Simulation summary

kesterite-type Cu2ZnSnS4, germanium dopant on a zinc site (Ge_{Zn}), 1 out of 4 by GW (G₀W₀@r2SCAN) (remark: doubtful: the step to a band edge, which was taken from another method's bands, may not hold here) -> calculated largest energy gap near the Fermi level 0.489 eV, calculated E_LUMO − E_HOMO 0.489 eV
skutterudite IrP3, arsenic dopant on a phosphorus site (As_{P}), 1 out of 24 by HISS+SOC -> calculated largest energy gap near the Fermi level 1.016 eV, calculated E_LUMO − E_HOMO 1.016 eV
cinnabar-type HgSe (P3221) by DD-PBE0 -> calculated largest energy gap near the Fermi level 1.367 eV, calculated E_LUMO − E_HOMO 1.367 eV [experiment: HgSe (F-43m): band gap = 0.0 eV (zero-gap material)]
24R-SiC by PBE0 -> calculated largest energy gap near the Fermi level 3.346 eV, calculated E_LUMO − E_HOMO 3.346 eV [experiment: band gap = 2.73 eV (24R, indirect, exciton energy gap (exciton binding energy not added), low temperature, optical absorption and luminescence)]
Tl2CuAsO4 (No. 4) by GW (G₀W₀@HSE06) -> calculated largest energy gap near the Fermi level 3.468 eV, calculated E_LUMO − E_HOMO 3.468 eV
As2Se3 (No. 12), titanium dopant on an arsenic site (Ti_{As}) (6-fold site), 12.5% Ti-doped by LDA -> calculated largest energy gap near the Fermi level 0.701 eV, calculated E_LUMO − E_HOMO 0.000 eV [experiment: undoped As2Se3 (amorphous): optical gap = 1.75 eV (approximate)]
β-GaS (No. 194), mercury dopant on a gallium site (Hg_{Ga}), 1 out of 16 by LDA -> calculated largest energy gap near the Fermi level 1.063 eV, calculated E_LUMO − E_HOMO 0.000 eV [experiment: undoped GaS (P63/mmc): band gap = 2.55 eV (derivative of transmittance and reflectance spectra)]
ordered Ge0.6Si0.4 (No. 141), neutral silicon-on-germanium antisite (Si_{Ge}) (next to 4 Ge), cell size N_atoms = 30 by rMS-RPBEl -> calculated largest energy gap near the Fermi level 0.638 eV, calculated E_LUMO − E_HOMO 0.638 eV [experiment: Ge0.6Si0.4 (alloy, amorphous): optical gap = 1.53 eV (film, hydrogenated (about 10 at.% H), E04 gap (absorption 10^4 cm-1), photothermal deflection spectroscopy)]
CuCNS (No. 186), gallium dopant on a copper site (Ga_{Cu}), 1 out of 8 by PBEsol -> calculated largest energy gap near the Fermi level 1.785 eV, calculated E_LUMO − E_HOMO 1.785 eV [experiment: undoped CuCNS (P63mc): band gap = 3.6 eV]
trigonal LiNbO3, phosphorus dopant on an oxygen site (P_{O}), 1 out of 24 by DD-r2SCANH (remark: doubtful) -> calculated largest energy gap near the Fermi level 2.532 eV [experiment: undoped LiNbO3 (trigonal, R3c): band gap = 4.2 eV (single crystal)]
In2GaAl3P6 (No. 156), neutral phosphorus vacancy (V_{P}) (site 1 of 6), cell size N_atoms = 36 by PBEsol (remark: doubtful) -> calculated largest energy gap near the Fermi level 0.453 eV
FrLiWO4 (No. 82), neutral tungsten vacancy (V_{W}), cell size N_atoms = 28 by HSE06 (remark: doubtful: the cell's symmetry or starting geometry may have kept it from a lower structure) -> calculated largest energy gap near the Fermi level 3.189 eV, calculated E_LUMO − E_HOMO 3.189 eV, total spin magnetic moment of the cell 6 μ_B, maximum local spin moment 1.290 μ_B
FeSi-type RuSi (No. 198) by SCAN+rVV10 -> calculated largest energy gap near the Fermi level 0.321 eV, calculated E_LUMO − E_HOMO 0.321 eV [experiment: band gap = 0.31 eV (activated resistivity)]
Zn5S2SeTe2 (No. 160) by GW (G₀W₀@r2SCAN) -> calculated largest energy gap near the Fermi level 1.514 eV, calculated E_LUMO − E_HOMO 1.514 eV
Hg5ZnTe6 (No. 156), cadmium dopant on a mercury site (Cd_{Hg}) (site 3 of 5), 1 out of 15 by B3LYP -> calculated largest energy gap near the Fermi level 0.369 eV, calculated E_LUMO − E_HOMO 0.369 eV
Si6Ge5Sn (No. 115), arsenic dopant on a germanium site (As_{Ge}) (site 3 of 3), 1 out of 20 by HSE06 -> calculated largest energy gap near the Fermi level 0.622 eV, calculated E_LUMO − E_HOMO 0.000 eV